Calculations on Ca2 Hf1 O6 Ti1 (I4/m, tetragonal) (at 1.5 GPa) with r2SCAN meta-GGA yield a volume per atom of 11.9 A^3/atom.
Calculations on Gd1 Ge2 Mn1 Ru1 (I$\bar{4}$m2, tetragonal) (+2% biaxial strain in the (001) plane) with DFT (PBEsol) yield a volume per atom of 17.4 A^3/atom.
With MACE-MPA-0 (machine-learned potential), we obtain for As1 Bi1 La2 (P4/mmm, tetragonal) a volume per atom of 33.4 A^3/atom.
Calculations on In3 Sr1 (Pm$\bar{3}$m, cubic) with WC yield a volume per atom of 27.5 A^3/atom.
With r2SCAN meta-GGA, we obtain for As2 C1 K2 (I4/mmm, tetragonal) a volume per atom of 37.7 A^3/atom.
With DFT (PBEsol), we obtain for zincblende BeS (-2% biaxial strain in the (001) plane) a volume per atom of 13.8 A^3/atom.
Calculations on Al1 Au4 Ga3 Zr4 (P$\bar{4}$3m, cubic) (+3% uniaxial strain along [001]) with DFT (PBEsol) yield a volume per atom of 20.3 A^3/atom.
With HSE06 hybrid DFT, we obtain for Co1 Ni2 Ru1 Si8 (R$\bar{3}$m, rhombohedral) (at 12 GPa) a volume per atom of 12.4 A^3/atom.
With vdW-DF-cx, we obtain for Br2 Ga1 (Cm, monoclinic) a volume per atom of 32.6 A^3/atom.
With r2SCAN meta-GGA, we obtain for Au1 Cd1 Sc1 (P4/mmm, tetragonal) a volume per atom of 19.6 A^3/atom.
With rev-vdW-DF2, we obtain for ordered ZrSe$_{1.5}$Te$_{0.5}$ (C2/m, monoclinic) (+1.5% uniaxial strain along [010]) a volume per atom of 26.7 A^3/atom.
Calculations on Ba3 Bi2 C7 (I4/mmm, tetragonal) with MACE-MPA-0 (machine-learned potential) yield a volume per atom of 20.8 A^3/atom.
Experimentally, C12H4I4O2S4 (P-1) at ambient pressure has a volume of 17.76 Å³/atom (300 K, diffraction). Calculations on C12H4I4O2S4 (P-1) (at 4.5 GPa) with r²SCAN+D4 yield a volume per atom of 14.1 A^3/atom.
In experiments on VPd3 (I4/mmm), the volume is 14.34 Å³/atom (diffraction). Calculations on L12 VPd$_3$ with BEEF-vdW yield a volume per atom of 15.1 A^3/atom.
Calculations on Rh3AgCu2Al2 (Pmmm) (+0.8% uniaxial strain along [010]) with r2SCAN meta-GGA yield a volume per atom of 13.4 A^3/atom.
With PET-OMAD-S (machine-learned potential), we obtain for Y4Ir7Si6 (Im-3m) a volume per atom of 16.2 A^3/atom.
With DFT (PBEsol), we obtain for Cr1 Mg1 Rh2 (P4/mmm, tetragonal) a volume per atom of 13.9 A^3/atom.
Calculations on Cd1 Hg1 S1 Se1 (P3m1, trigonal) (-0.8% biaxial strain in the (0001) plane) with DFT (PBEsol) yield a volume per atom of 26.6 A^3/atom.
With MACE-MPA-0 (machine-learned potential), we obtain for Co1 H4 K2 O10 S2 (P$\bar{1}$, triclinic) a volume per atom of 12.4 A^3/atom.
Calculations on Fe2Ni3Cu (P4/mmm) with SevenNet-0 (machine-learned potential) yield a volume per atom of 11.4 A^3/atom.
Calculations on Gd2 O7 Sn2 (C2/m, monoclinic) with rigid-ion Morse (force field) yield a volume per atom of 16.5 A^3/atom.
Experiment gives Cl6 Cs2 Re1 (Fm-3m) a volume of 29.96 Å³/atom (diffraction). Calculations on Cl6 Cs2 Re1 (Fm$\bar{3}$m, cubic) with r2SCAN meta-GGA yield a volume per atom of 30.8 A^3/atom.
With GFN1-xTB (tight binding), we obtain for Al7P3As3Sb (Imm2) a volume per atom of 21.9 A^3/atom.
With MACE-MPA-0 (machine-learned potential), we obtain for Bi1 Sb1 Se3 (Pm, monoclinic) a volume per atom of 31.7 A^3/atom.